Simulation summary

crystal & space group & case & method & remark & cell volume per atom [Å3/atom] & measured \\
\hline
silica (SiO$_2$) & Cc & - & Tersoff (force field) & - & 16 & volume = 14.65 Å³/atom (diffraction) \\
FePtNi$_2$ & Fm-3m & - & EAM (force field) & - & 12 & - \\
CdMnSeTe & R3m & +2% uniaxial deformation along [0001] & LDA & not the ground state & 28 & - \\
L12 Ag$_3$Au & Pm-3m & - & r²SCAN & - & 17 & - \\
EuIn2Si2 & P4mm & +2.4% uniaxial strain along [001] & PET-OMat-S (machine-learned potential) & - & 30 & - \\
LiVC$_2$O$_6$ & R32 & - & PET-OMat-S (machine-learned potential) & - & 10 & - \\
alpha-cobalt & P6$_3$/mmc & at 10 gigapascals & PET-OMat-S (machine-learned potential) & - & 10 & Co (P63/mmc) at ambient pressure: volume = 11.08 Å³/atom (diffraction) \\
Cd2InSbO2 & I4/mmm & - & MACE-MPA-0 (machine-learned potential) & - & 19 & - \\
TiNiSi$_4$ & R-3m & - & PBEsol & - & 14 & - \\
VFeNiSi & I-4m2 & at 8 GPa & PET-OMat-S (machine-learned potential) & - & 11 & - \\
Cs$_2$LiScCl$_6$ & Fm-3m & at 4 gigapascals & SevenNet-l3i5 (machine-learned potential) & - & 25 & Cs2LiScCl6 (R-3m) at ambient pressure: volume = 27.66 Å³/atom (diffraction) \\
SrCaHf$_2$O$_6$ & P4/mmm & - & PBEsol & - & 14 & - \\
CuSbCl$_2$I$_2$ & P3m1 & at 3 gigapascals & PBE+D3(BJ) & - & 25 & - \\
A15 V3Si & Pm-3n & - & PBEsol & - & 13 & volume = 13.15 Å³/atom (diffraction) \\
ordered Ga$_{0.5}$Al$_{0.5}$P & P-4m2 & +0.8% uniaxial deformation along [100] & r²SCAN+D3(BJ) & - & 20 & - \\
ordered Ge$_{0.75}$Si$_{0.25}$ & P-6m2 & -1% uniaxial deformation along [0001] & PBEsol & - & 22 & - \\
Ca6Ni2Sn7 & C2/m & - & PBE & - & 26 & - \\
WC-type molybdenum phosphide & - & at 2.5 gigapascals & PBE & - & 14 & MoP (P-6m2) at ambient pressure: volume = 14.35 Å³/atom (diffraction) \\
ScGeSbTe$_4$ & I-4m2 & under biaxial strain of -0.75% in the (001) plane & PBE & - & 31 & - \\
magnesium oxide (MgO) & Fm-3m & +1.5% uniaxial deformation along [110] & PBE+D3(BJ) & - & 9 & unstrained MgO (Fm-3m): volume = 9.33 Å³/atom (298 K, diffraction) \\
MnFe2Ni3 & P4/mmm & +0.5% biaxial strain in the (001) plane & PBE & - & 11 & - \\
LaPd$_3$N$_2$I$_2$ & Cc & - & r²SCAN & - & 24 & - \\
lanthanum yttrium oxide (LaYO$_3$) & P3m1 & +1% uniaxial deformation along [0001] & PBEsol & - & 15 & - \\
Cu$_3$Bi$_3$Sn$_2$ & P4mm & - & r²SCAN & - & 23 & - \\
scandium chloride (ScCl$_3$) & R-3 & under biaxial strain of +4.5% in the (0001) plane & LDA & - & 25 & unstrained ScCl3 (R-3): volume = 26.11 Å³/atom (293 K, diffraction) \\
MgZnSiO$_4$ & C2/m & -3% uniaxial deformation along [010] & CHGNet 0.3.0 (machine-learned potential) & - & 11 & - \\
TaHfC$_2$ & P-3m1 & - & PET-OMAD-S (machine-learned potential) & - & 12 & - \\
SnGeSi & P3m1 & - & PBEsol & - & 25 & - \\
ordered Mg$_{0.5}$Cd$_{0.5}$ & P3m1 & under biaxial strain of +3% in the (0001) plane & PBE & - & 23 & unstrained Mg0.5Cd0.5 (Pmma): volume = 21.31 Å³/atom (diffraction) \\
Tb$_5$Eu$_3$Pt$_2$In$_2$ & F-43m & - & PBE+U & - & 29 & - \\
Sr$_2$ZnN$_2$ & I4/mmm & under biaxial strain of +2% in the (001) plane & PET-MAD-S 1.6 (machine-learned potential) & - & 20 & unstrained Sr2ZnN2 (I4/mmm): volume = 19.24 Å³/atom (diffraction) \\
Hf$_3$NbO$_8$ & P-4m2 & under biaxial strain of +0.8% in the (110) plane & PET-MAD-S 1.6 (machine-learned potential) & - & 11 & - \\